Simulation summary

LDA predicts that AlPS$_2$Se$_2$ (space group C2, #5) (remark: doubtful: it includes the strain energy of another functional's geometry) has a formation energy per atom of -0.49 eV per atom.
RPA@PBEsol gives L12 TiCo$_3$ (space group Pm$\bar{3}$m, #221) (remark: doubtful: it includes the strain energy of another functional's geometry) a formation energy per atom of -0.21 eV per atom.
r2SCAN predicts that ordered Mg$_{0.4}$Zn$_{0.6}$S$_{0.6}$Te$_{0.4}$ (space group R3m, #160) (uniaxial [1$\bar{1}$00] strain of +1%) has a wavenumber of the lowest-lying optical phonon at the Brillouin zone centre (negative if imaginary) of 29.59 cm⁻¹.
MACE-MPA-0 (machine-learned potential) predicts that BaNi$_3$Ga$_2$ (space group P6/mmm, #191) has a formation energy per atom of -0.28 eV per atom.
PET-OMAD-S (machine-learned potential) predicts that Sr3Au2Mg2P4 (space group P-3m1) (on the lattice of Sr3Ag2Mg2P4) (remark: without LO-TO splitting) has a highest Γ-point phonon frequency of 324 cm⁻¹.
HSE06 predicts that B4 Ti1 Y1 (space group No. 71) (on the lattice of YZrB4) has a calculated E$_g$ of 0.00 eV.
HISS gives L10 FePt (space group P4/mmm) a cell volume per atom of 14.7 Å³ per atom. In experiments on FePt (P4/mmm), the volume is 13.80 Å³/atom (diffraction).
SevenNet-0 (machine-learned potential) predicts that Hf$_4$ZnCu (space group P4/mmm, #123) has a wavenumber of the lowest-lying optical phonon at the Brillouin zone centre (negative if imaginary) of 48.35 cm⁻¹.